Computed values

HSEsol run on Mo2SSe3, sheet, +2% uniaxial strain in its plane, at right angles to a shortest lattice vector finished: calculated band gap = 2.04 eV
rev-vdW-DF2 run on ZnPbNCl [P3m1], (0001)-plane biaxial strain: -3% finished: calculated band gap = 1.48 eV
DFT (r2SCAN) run on SrZrI2 [P-3m1] finished: calculated band gap = 0.00 eV
PW91 run on FePt [Pm3̄m] (remark: not the ground state) finished: calculated band gap = 0.00 eV [measured: FePt (P4/mmm): band gap = 0 eV (metallic, no gap)]
HSE06@PBE run on PdMg₄O₆ [R3̄c] finished: calculated band gap = 3.71 eV
DFT (LDA) run on CrCuNI [R3m], under an applied pressure of 4 GPa (remark: not the ground state) finished: calculated band gap = 0.00 eV
HSE06@PBE run on InGa3Se2S2 [P3m1] finished: calculated band gap = 1.48 eV
DFT (PBEsol) run on PaYBa₂O₆ [Fm3̄m], under an applied pressure of 2.5 GPa finished: calculated band gap = 3.60 eV
PBE+D3(BJ) run on BSb [F4̄3m] finished: calculated band gap = 0.74 eV
r2SCAN0 run on Fe₂LaAlO₆ [R3] finished: calculated band gap = 4.89 eV
GW (G₀W₀@PBEsol) run on ScAlO3 [Pm-3m] finished: calculated band gap = 3.14 eV
PBE+D3 run on trigonal Se [P3221], -1% biaxial strain in the (0001) plane finished: calculated band gap = 0.55 eV [measured: unstrained Se (P3121): band gap = 1.8 eV (0 K)]
DFT (r2SCAN) run on HgCd3S3Se [P3m1] finished: calculated band gap = 0.79 eV
DFT (PBEsol) run on AlPtCo₂ [Pmmm] finished: calculated band gap = 0.00 eV
DFT (LDA) run on wurtzite GaN [P6₃mc] finished: calculated band gap = 2.16 eV [measured: band gap = 3.45 eV (hexagonal)]
HSE06@PBE run on AlGa₃In₄N₈ [Pm] finished: calculated band gap = 1.38 eV
HSE06@PBE run on Ag₂CO₃ [C2/m] finished: calculated band gap = 1.91 eV [measured: Ag2CO3 (P21/m): optical gap = 2.36 eV (from a Tauc plot for an indirect gap, at an unstated temperature, by diffuse reflectance, on a powder)]
DFT (r2SCAN) run on rock-salt CdTe [Fm-3m], +1% biaxial strain in the (001) plane, other dimensions held finished: calculated band gap = 0.00 eV [measured: unstrained CdTe (phase not stated): band gap = 1.5 eV (rounded value)]
HSE06@PBE run on B2NP [Amm2], at 1 GPa (remark: doubtful: the k-points may have missed a band edge, or a crossing of bands) finished: calculated band gap = 1.76 eV
rVV10 run on GeCdS₂ [P4/mmm] finished: calculated band gap = 0.00 eV
HSE06@PBE run on AlGa₂P₃ [P3m1], [112̄0]–[11̄00] shear strain: +1.2% finished: calculated band gap = 2.25 eV
TPSS run on rutile TiO₂ [P4₂/mnm] finished: calculated band gap = 1.88 eV [measured: band gap = 3.1 eV (rutile)]
rev-vdW-DF2 run on CuLiB₂C₂ [Imm2], uniaxially strained by +1.6% along [001] finished: calculated band gap = 0.00 eV
DFT (PBEsol) run on TiHfC₂O₈ [I4̄m2], under an applied pressure of 1.5 GPa finished: calculated band gap = 2.35 eV
DFT (LDA) run on wurtzite ZnSe finished: calculated band gap = 0.92 eV [measured: band gap = 2.8 eV (wurtzite, 300 K, direct)]
GW (G₀W₀@PBE) run on GaAl₃Sb₄ [P4̄3m], (001)-plane biaxial strain: +2% finished: calculated band gap = 0.83 eV
PW91 run on AlGaNSb [Pmm2] finished: calculated band gap = 0.00 eV
DFT (PBE) run on RuWHf₂N₄ [Pmmm] finished: calculated band gap = 0.00 eV
HSE06@PBE run on W₄S₅Se₃ [P3m1] finished: calculated band gap = 1.20 eV
HSE06@PBE run on CdZnSn2O6 [R3], -0.5% uniaxial strain along [11-20] finished: calculated band gap = 2.96 eV
AM05 run on Ga₅In₃Sb₈ [Pm], uniaxially strained by +1% along [001] finished: calculated band gap = 0.00 eV
DFT (LDA) run on ReNCl₄ [I4], uniaxially strained by +0.8% along [001] finished: calculated band gap = 0.88 eV